Calculated properties

## Nb in Im-3m
LDA results
density of states within about 0.2 eV of the Fermi level: 1.538 states/eV per atom
mean Fermi velocity: 5.541 10⁵ m/s

## orthorhombic SiS2 in No. 72, +0.8% (001) biaxial strain
PBE+D3(BJ) results
volume: 24.2 Å³/atom
experiment: unstrained SiS2 (Ibam): volume = 24.65 Å³/atom (diffraction)

## wurtzite GaN in No. 186, -2% (0001) biaxial strain
PBEsol results
theoretical band gap: 1.96 eV
experiment: unstrained GaN (P63mc): band gap = 3.4 eV (bulk)

## CdGeSe2, two-dimensional crystal
PBEsol results
remark: doubtful
ionization potential: 5.81 eV

## Ga2NSb in No. 115
HSE06 results
theoretical band gap: 0.00 eV

## MgFBr in P63/mmc, +1.2% uniaxial strain along [1-100]
r²SCAN results
lattice constant a: 4.649 Å
lattice constant c: 7.444 Å
density: 2.970 g/cm³
mean distance to the nearest neighbour: 2.128 Å
shortest distance from Mg to its first shell of neighbours: 1.861 Å
longest distance from Mg to its first shell of neighbours: 1.861 Å

## ordered CuCdAs0.25P0.75 in No. 215, constrained to the Cu4Zn4AsP3 lattice
PBEsol results
density of states within about 0.4 eV of the Fermi level: 0.065 states/eV per atom

## ordered LiCl0.8Br0.2 in No. 139
PBE results
hole mass (harmonic mean over directions): 1.074 m_e

## Ba3ZrPb2O9 in No. 164
PBEsol results
density: 7.704 g/cm³
mean distance to the nearest neighbour: 2.276 Å
lattice constant a: 5.997 Å
lattice constant c: 7.347 Å
mean distance from the Pb site to its 6 nearest neighbours: 2.146 Å

## L12 La3In, -2% (110) biaxial strain
MACE-MPA-0 (machine-learned potential) results
remark: without LO-TO splitting
highest zone-center phonon: 97 cm-1

## ordered Ge0.9375Si0.0625 in No. 6, -3% strain applied along the [010] axis
PBEsol results
lattice constant a: 6.973 Å
lattice constant b: 3.890 Å
lattice constant c: 13.18 Å
density: 5.191 g/cm³
mean distance to the nearest neighbour: 2.427 Å
shortest distance from Si to its first shell of neighbours: 2.403 Å

## Nb5Pt3Si8 in No. 6
PET-OMAD-S (machine-learned potential) results
remark: without LO-TO splitting
highest zone-center phonon: 451 cm-1

## Sn3S2Se in No. 164, constrained to the Pb3S2Se lattice
PET-MAD-S 1.6 (machine-learned potential) results
bulk modulus: 39 GPa

## NiCuAl3 in No. 156
PBE results
lattice constant a: 4.104 Å
lattice constant c: 4.932 Å
density: 4.690 g/cm³
mean distance to the nearest neighbour: 2.446 Å

## Li3Co2NiO6 in No. 12, +1.6% (001) biaxial strain
HSE06 results
largest spin moment on one atom: 0.899 μB

## BiSbSeTe2 in No. 12, +1.6% (100) biaxial strain
PET-OMAD-S+D3(BJ) (machine-learned potential) results
energy relative to the unstrained cell: 2.108 meV/atom
mean in-plane stress, positive in tension: 0.703 GPa

## GaAl2Sb3 in No. 156, +1.6% (10-10) biaxial strain
GW (G₀W₀@PBE) results
theoretical band gap: 0.88 eV

## Si in No. 206, +2% equibiaxial strain in (001), other strain components zero
LDA results
energy relative to the unstrained cell: 9.039 meV/atom
mean in-plane stress, positive in tension: 4.035 GPa

## hexagonal WSi2, -3.6% (0001) biaxial strain
PET-OMat-S (machine-learned potential) results
energy relative to the unstrained cell: 46.24 meV/atom
mean in-plane stress, positive in tension: -16.88 GPa

## MoSi2-type Au2Al in I4/mmm, at 4 GPa
PBEsol results
remark: without LO-TO splitting
highest zone-center phonon: 216 cm-1

## ordered Zn0.5Cd0.5S0.5Se0.5 in No. 6, uniaxial [010] strain of +2%, laterally clamped
PBEsol results
electron effective mass: 0.09 m_e

## ordered ZnS0.8Se0.2 in No. 119, -2.4% (001) biaxial strain
PBEsol results
volume: 19.4 Å³/atom

## t-ZrO2, +3.6% strain applied along the [110] axis
GW (G₀W₀@PBE) results
theoretical band gap: 5.13 eV
experiment: unstrained ZrO2 (tetragonal, P42/nmc): band gap = 5.8 eV

## V2O5 in No. 65
PBEsol results
formation energy: -2.19 eV/atom
experiment: V2O5 (Pmmn): formation enthalpy = -1551 kJ/mol, or -2.296 eV/atom (powder, 298 K, standard enthalpy quoted from the CRC Handbook)